{"formula": "barium magnesium antimonide (BaMg2Sb2)", "sg": "P-3m1", "xc": "HSE06@PBE", "computed min. direct gap [eV]": 2.160}
{"formula": "potassium scandium oxide (KScO2)", "sg": "R-3m", "xc": "HSEsol", "computed min. direct gap [eV]": 5.828}
{"formula": "indium aluminum nitride (InAlN2)", "sg": "P3m1", "case": "+1.6% equibiaxial strain in (0001), other strain components zero", "xc": "DFT-PBEsol", "computed min. direct gap [eV]": 0.921, "experiment": "Al0.5In0.5N (alloy, wurtzite, P63mc): optical gap = 2.56 eV (film, sputtered on sapphire, degenerate n-type 10^20-10^21 cm-3, Burstein-Moss shifted)"}
{"formula": "strontium magnesium antimonide (SrMg2Sb2)", "sg": "P-3m1", "xc": "GW (G0W0 from PBE)", "computed min. direct gap [eV]": 2.201}
{"formula": "rocksalt cadmium sulfide", "sg": "Fm-3m", "xc": "DFT-r2SCAN", "computed min. direct gap [eV]": 2.312, "experiment": "CdS (P63mc): band gap = 2.5 eV"}
{"formula": "magnesium zinc oxide (MgZnO2)", "sg": "P4/mmm", "case": "+2.4% biaxial strain parallel to (110)", "xc": "GW (G0W0 from PBE)", "computed min. direct gap [eV]": 4.222, "experiment": "MgZnO2 (alloy, P63mc): band gap = 4.5 eV (film)"}
{"formula": "KF", "sg": "Fm-3m", "xc": "GW (G0W0 from PBEsol)", "computed min. direct gap [eV]": 9.871, "experiment": "band gap = 10.9 eV (rocksalt, 80 K, direct, Γ15(3/2)-Γ1 interband threshold, optical absorption)"}
{"formula": "rutile magnesium fluoride", "sg": "P42/mnm", "case": "under 2 GPa", "xc": "HSE06@PBE", "computed min. direct gap [eV]": 9.430, "experiment": "MgF2 (P42/mnm) at ambient pressure: optical gap = 11.8 eV (single crystal, approximate one-photon absorption edge)"}
{"formula": "NaCl-type cesium fluoride", "case": "under 3 GPa", "xc": "GW (G0W0 from PBE)", "computed min. direct gap [eV]": 8.279}
{"formula": "rocksalt barium sulfide", "xc": "DFT-PBEsol", "computed min. direct gap [eV]": 2.100, "experiment": "smallest direct gap = 3.94 eV (NaCl type, single crystal, 2 K, direct gap at X point)"}
{"formula": "rocksalt strontium selenide", "xc": "GW (G0W0 from PBEsol)", "computed min. direct gap [eV]": 4.059, "experiment": "smallest direct gap = 4.47 eV (NaCl type, single crystal, 2 K, direct gap at X point)"}
{"formula": "zinc-blende BP", "sg": "F-43m", "case": "+2% uniaxial strain along [111]", "xc": "GW (G0W0 from PBE)", "computed min. direct gap [eV]": 3.974, "experiment": "BP (F-43m): smallest direct gap = 4.25 eV (film, photo- and electroreflectance)"}
{"formula": "rocksalt calcium sulfide", "sg": "Fm-3m", "case": "uniaxially strained by -2% along [001]", "xc": "PBE0@PBE", "computed min. direct gap [eV]": 5.044, "experiment": "unstrained CaS (NaCl type, Fm-3m): smallest direct gap = 5.34 eV (single crystal, 2 K, direct gap at X point)"}
{"formula": "hafnium platinum silicide (HfPtSi)", "sg": "F-43m", "case": "+2.4% biaxial strain parallel to (001)", "xc": "AM05+SOC", "computed min. direct gap [eV]": 1.893}
{"formula": "antifluorite Rb2S", "sg": "Fm-3m", "xc": "PBE0@PBE", "computed min. direct gap [eV]": 4.155}
{"formula": "AlSb", "sg": "F-43m", "xc": "PBE0", "computed min. direct gap [eV]": 3.085, "experiment": "smallest direct gap = 2.22 eV (zincblende)"}
{"formula": "PbBr2", "sg": "Fm-3m", "xc": "RPBE", "computed min. direct gap [eV]": 2.791, "experiment": "PbBr2 (Pnma): optical gap = 3.97 eV (8 K, polarized reflectance)"}
{"formula": "wurtzite gallium nitride", "case": "-1.5% biaxial strain parallel to (0001)", "xc": "DFT-PBE", "computed min. direct gap [eV]": 2.010, "experiment": "unstrained GaN (hexagonal, P63mc): band gap = 3.4 eV"}
{"formula": "scandium platinum antimonide (ScPtSb)", "sg": "F-43m", "case": "with the lattice vectors of ScNiSb", "xc": "GW (G0W0 from PBEsol)", "computed min. direct gap [eV]": 2.089}
{"formula": "NaNCO", "sg": "R3m", "case": "+1.5% equibiaxial strain in (0001), other strain components zero", "xc": "mBJ", "computed min. direct gap [eV]": 7.692}
{"formula": "scandium aluminum nitride (ScAlN2)", "sg": "R3m", "case": "uniaxially strained by +0.5% along [1-100]", "xc": "DFT-PBE", "computed min. direct gap [eV]": 3.176}
{"formula": "indium aluminum phosphide (InAlP2)", "sg": "P-4m2", "case": "uniaxially strained by -1.6% along [110]", "xc": "DFT-PBE", "computed min. direct gap [eV]": 1.543, "experiment": "Al0.5In0.5P (alloy, F-43m): smallest direct gap = 2.69 eV (film, 5 K)"}
{"formula": "rocksalt magnesium selenide", "sg": "Fm-3m", "xc": "PW91", "computed min. direct gap [eV]": 2.616, "experiment": "MgSe (zinc blende, F-43m): band gap = 4.05 eV (300 K)"}
{"formula": "Al2GaP2As", "sg": "I-4m2", "xc": "HSE06@PBE", "computed min. direct gap [eV]": 2.474}
{"formula": "gallium aluminum arsenide (GaAl3As4)", "sg": "R3m", "case": "with the lattice vectors of InAl3As4", "xc": "HSE06+D3(BJ)", "computed min. direct gap [eV]": 1.746, "experiment": "unstrained Ga0.25Al0.75As (alloy, F-43m): smallest direct gap = 2.42 eV (300 K, Schottky barrier photoresponse)"}
{"formula": "antifluorite beryllium carbide", "case": "+1.6% biaxial strain parallel to (001)", "xc": "HSE06@PBE", "computed min. direct gap [eV]": 4.773}
{"formula": "Al2PAs", "sg": "P-4m2", "case": "-1% biaxial strain parallel to (001)", "xc": "PBE+D3(BJ)", "computed min. direct gap [eV]": 1.454}
{"formula": "wulfenite (lead molybdate)", "xc": "DFT (LDA)", "computed min. direct gap [eV]": 2.581}
{"formula": "B2NP", "sg": "P-4m2", "case": "-0.5% biaxial strain parallel to (001)", "xc": "PBE0@PBE", "computed min. direct gap [eV]": 2.807}
{"formula": "vacancy-ordered double perovskite cesium tellurium iodide", "case": "+2.4% equibiaxial strain in (001), other strain components zero", "xc": "HSE06@PBE", "computed min. direct gap [eV]": 2.244}
{"formula": "barium antimonate (BaSb2O6)", "sg": "P-31m", "xc": "DFT (LDA)", "computed min. direct gap [eV]": 3.116}
{"formula": "Al2AsSb", "sg": "P-4m2", "case": "+1.5% biaxial strain parallel to (001)", "xc": "DFT-HSE06", "computed min. direct gap [eV]": 1.278}